Computed values

We ran LDA on HfTeS4 (C2/m) and found that its energy of formation is -0.87 eV/atom.
We ran r²SCAN-L on trigonal Ga3AlN2Sb2 (P3m1) and found that its energy of formation is -0.07 eV/atom.
We ran rSCAN on orthorhombic Pb2MgSSe2 (Cmc2_1) and found that its energy of formation is -0.92 eV/atom.
When cubic MgSr3O (Pm-3m) is calculated with LAK, the energy of formation is -1.18 eV/atom.
We ran PET-MAD-S 1.6+D3(BJ) (machine-learned potential) on triclinic HfS2BrCl (P1) and found that its energy of formation is -1.59 eV/atom.
When MoCu3 (Pmmn) is calculated with optPBE-vdW, the energy of formation is 0.35 eV/atom.
When rhombohedral ZnNiIrSr (R3m) is calculated with MACE-MPA-0 (machine-learned potential), the energy of formation is -0.23 eV/atom.
When orthorhombic InLaOSe2 (Aem2) is calculated with SevenNet-0+D3(BJ) (machine-learned potential), the energy of formation is -1.88 eV/atom.
We ran AM05 on CoCu7 (Fm-3m) (remark: not the ground state; doubtful: it includes the strain energy of another functional's geometry) and found that its energy of formation is 0.09 eV/atom.
We ran LDA on rhombohedral Zn3Sn2SSe4 (R3m) (remark: doubtful: it includes the strain energy of another functional's geometry) and found that its energy of formation is -0.43 eV/atom.
When cubic CdSrCs2Cl6 (Fm-3m) is calculated with HSE06, the energy of formation is -2.02 eV/atom.
When tetragonal ScAu4 (I4/m) is calculated with r2SCAN, the energy of formation is -0.59 eV/atom. In the lab, it shows a formation enthalpy of -286.5 kJ/mol (high-temperature direct synthesis calorimetry).
When La2Zn2AlGa (Cm) is calculated with r²SCAN+SOC, the energy of formation is -0.54 eV/atom.
When orthorhombic Ca3SrTeS3 (Amm2) is calculated with PET-MAD-S 1.6 (machine-learned potential), the energy of formation is -2.30 eV/atom.
We ran mBEEF on tetragonal ScAsO4 (I4_1/a) and found that its energy of formation is -2.50 eV/atom.
We ran r2SCAN on rhombohedral GaIn3Ge4O14 (R-3m) and found that its energy of formation is -1.81 eV/atom.
When TaNb5N6 (P-6m2) is calculated with r²SCAN+SOC, the energy of formation is -1.30 eV/atom.
When tetragonal Al2InPdBa (I4mm) is calculated with HSE06, the energy of formation is -0.57 eV/atom.
We ran PET-MAD-S 1.6 (machine-learned potential) on monoclinic BeMg3H4F4 (C2) and found that its energy of formation is -1.81 eV/atom.
We ran r²SCAN+rVV10 on monoclinic Pt2SnTiSe8 (P2/m) and found that its energy of formation is -0.62 eV/atom.
When orthorhombic NbW2TiSi4 (Pmm2) is calculated with MS1 (remark: doubtful: it includes the strain energy of another functional's geometry), the energy of formation is -0.12 eV/atom.
We ran PET-OMAD-S+D3(BJ) (machine-learned potential) on tetragonal Al2GaIn3As6 (P-4m2) and found that its energy of formation is -0.21 eV/atom.
We ran r2SCAN on orthorhombic Ti2NbZrN4 (Pmm2) and found that its energy of formation is -1.67 eV/atom.
When triclinic Bi2Sb4O8S (P-1) is calculated with LDA, the energy of formation is -1.17 eV/atom.
When trigonal AlGa5P3Sb3 (P3m1) is calculated with r2SCAN, the energy of formation is -0.33 eV/atom.
When tetragonal SiGe9 (I-4m2) is calculated with r²SCAN+rVV10, the energy of formation is 0.00 eV/atom.
We ran HSE06 on BaCdGa (P63/mmc) and found that its energy of formation is -0.35 eV/atom.
We ran PBEsol on tetragonal Al3NiCu2 (P4/mmm) and found that its energy of formation is -0.37 eV/atom.
When tetragonal SnIrNiTi (I-4m2) is calculated with PBEsol, the energy of formation is -0.50 eV/atom.
When tetragonal PbMgSSe (P4/mmm) is calculated with LDA, the energy of formation is -0.84 eV/atom.
We ran WC on orthorhombic Au2Sr2AsPO8 (Amm2) and found that its energy of formation is -1.77 eV/atom.
We ran MS0 on half-Heusler MgAuSn (F-43m) and found that its energy of formation is -0.60 eV/atom.